First-principles data

Compound, Symmetry, Case, Functional, Remark, Result, experimental value
InAl7As8, Pmm2, -, hybrid DFT (HSE06), doubtful, m_e* 0.31 mₑ, -
Ti2Rh2Co2ZnAl, P-4m2, P-4m2 order with 100% unlike pairs, DFT (r2SCAN), -, average volume per atom 13 Å3/atom, -
TaRhNi4, F-43m, -, PET-OMat-S (machine-learned potential), -, average volume per atom 12 Å3/atom, -
B2Al3N4P, I-4m2, -, DFT (LDA), -, average volume per atom 10 Å3/atom, -
CuInI4, C2/m, under 2 GPa, r2SCAN+D3(BJ), -, calculated E_gap 0.2 eV, -
Nb2Ti3V4, P-3m1, +2% equibiaxial strain in (0001), PET-OMat-S (machine-learned potential), -, E_strain 6.998 meV atom⁻¹; mean in-plane stress σ_∥ (positive = tensile) 3.778 GPa, -
SnTe, Pnma, +0.8% equibiaxial strain in (100), r2SCAN+rVV10, -, calculated E_gap 0.5 eV, "unstrained SnTe (NaCl type, Fm-3m): band gap 0.18 eV (300 K)"
MnZn, P4/mmm, 120° spin spiral, DFT (PBEsol), -, average nearest-neighbor distance 2.593 angstrom, -
Mg3LiAg2, P4/mmm, -, DFT (r2SCAN), -, formation energy from the elements -0.2 eV per atom, -
Cu3W13, Amm2, -, optB88-vdW, -, electronic DOS in a window of about ±0.4 eV centered on the Fermi energy 0.721 states/eV per atom, -
FrAgCu2S2, C2/c, C2/c-ordered, PET-MAD-S 1.6 (machine-learned potential), doubtful: it relaxed to a cell whose proportions differ from the given one's by over 8%, average volume per atom 30 Å3/atom, -
TiTa3Co8, P3m1, -, PET-OMat-S (machine-learned potential), -, G_H 93.74 GPa; E_Hill 243.7 GPa; C11 361.3 GPa; C12 134.5 GPa; C13 122.1 GPa; C33 344.8 GPa, -
C4H6Cl10Si4, P-1, under 2 GPa, HSE06+D3(BJ), -, m_e* 1.65 mₑ, -
Ta2WMo5, I4/mmm, -, PET-MAD-S 1.6 (machine-learned potential), -, average volume per atom 16 Å3/atom, -
Pd8Si2Bi, C2/m, -, DFT (r2SCAN), -, average volume per atom 16 Å3/atom, -
Co2RhNi2Al5, Amm2, -, DFT (r2SCAN), -, average volume per atom 12 Å3/atom, -
WCo2Ni, P4/mmm, +2.4% [001] uniaxial strain, BLYP, "doubtful: the average over energy may be far from the value at the Fermi level itself, and can even change the other way", electronic DOS in a window of about ±0.2 eV centered on the Fermi energy 0.549 states/eV per atom, -
Ta6NiAs2, P-62m, -, PBEsol+DMFT, -, highest long-lived on-site d-electron moment in the paramagnetic (PM) phase 0.053 μ_B; largest instantaneous d-shell magnetic moment 1.088 μ_B; m*/m_band 1.024, -
InGaAl4N2P4, Cm, -, hybrid DFT (HSE06), -, calculated lowest direct bandgap 1.597 eV, -
Ti2AuNiCu2In2, P-4m2, -, hybrid DFT (HSE06), -, average volume per atom 16 Å3/atom, -
TaNbSi2P2, Pm, -, DFT (PBEsol), doubtful: the cell's symmetry or starting geometry may have kept it from a lower structure, average volume per atom 16 Å3/atom, -
Ti3Ir2NiPb2Si, Amm2, -, OFR2, -, electronic DOS in a window of about ±0.2 eV centered on the Fermi energy 0.690 states/eV per atom, -
ZrWN2, P-6, -2% equibiaxial strain in (0001), DFT (r2SCAN), -, average volume per atom 11 Å3/atom, -
orthorhombic AgInS2, -, -, PET-OMat-S (machine-learned potential), -, average volume per atom 25 Å3/atom, volume 24.22 Å³/atom (diffraction)
TeSO4, C2/c, -, DFT (r2SCAN), doubtful, m_e* 2.21 mₑ, -
MgCdZn2Se4, I-42m, -, DFT (r2SCAN), -, lowest Γ-point phonon frequency excluding acoustic modes (imaginary reported as negative) 60.37 cm-1, -
Co3Sn2Sb, P4/mmm, -, PBEsol+DMFT, -, highest long-lived on-site d-electron moment in the paramagnetic (PM) phase 0.414 μ_B; largest instantaneous d-shell magnetic moment 1.395 μ_B; m*/m_band 1.661, -
CaMgSn2P4, I-4, -, hybrid DFT (HSE06), -, calculated E_gap 2.0 eV, -
PbTiO3, Amm2, -, MS2, -, average volume per atom 12 Å3/atom, "PbTiO3 (P4mm): volume 12.67 Å³/atom (158 K, diffraction)"
MnFe4Pt3Pd4, Pmmm, -, MACE-MPA-0 (machine-learned potential), not the ground state, average volume per atom 15 Å3/atom, -
HfZr2SiO8, Pmmn, -, MACE-MPA-0 (machine-learned potential), -, formation energy from the elements -3.3 eV per atom, -
KLuTe2, P6_3/mmc, -, DFT (PBEsol), -, C13 18.00 GPa; C33 52.82 GPa; C44 18.90 GPa; Poisson's ratio ν_H in the Hill approximation 0.247; polycrystalline longitudinal elastic wave velocity v_l 3.095 km/s; polycrystalline transverse sound velocity 1.794 km/s, -